DFT results

Crystal & Symmetry & System & measured & Method & Result \\
\hline
cubic TiO & - & - & volume = 9.11 Å³/atom (diffraction) & MACE-MPA-0 (machine-learned potential) & volume 10 Å³ per atom \\
GeSb2Se4 & - & 2D form & - & GW (G0W0 from r²SCAN) & theoretical band gap 0.6 eV \\
CrNb2Ta2N5 & P-6m2, #187 & - & - & LAK & theoretical band gap 0.0 eV \\
PtSnO4 & Cmmm, #65 & -1.5% (100) biaxial strain & - & DFT (r2SCAN) & volume 11 Å³ per atom \\
Zn6AgZr & P4/mmm, #123 & - & - & hybrid DFT (HSE06) & density of states within about 0.2 eV of the Fermi level 0.234 states/eV per atom \\
ZrSi5N8 & F-43m, #216 & - & - & HSEsol & theoretical smallest direct gap 4.664 eV \\
BClBrI & P21/m & -0.5% biaxial strain in the (010) plane & - & GW (G0W0 from HSE06) & theoretical band gap 6.6 eV \\
MoWTe4 & P-6m2 & - & - & LAK & hole mass (harmonic mean over directions) 0.523 m_e \\
MnPt2CoFe6 & P4mm, #99 & - & - & SevenNet-0 (machine-learned potential) & energy of formation -0.1 eV per atom \\
Pb2Ir3Co3Ca4 & R-3m, #166 & - & - & DFT (LDA) & theoretical band gap 0.0 eV \\
CaZnSe2 & I-42d & - & - & DFT-PBEsol & static permittivity 17 \\
BiNi2F9 & P321 & - & - & DFT (r2SCAN) & spin polarisation near the Fermi level 67.65 %; largest spin moment on one atom 1.039 μB \\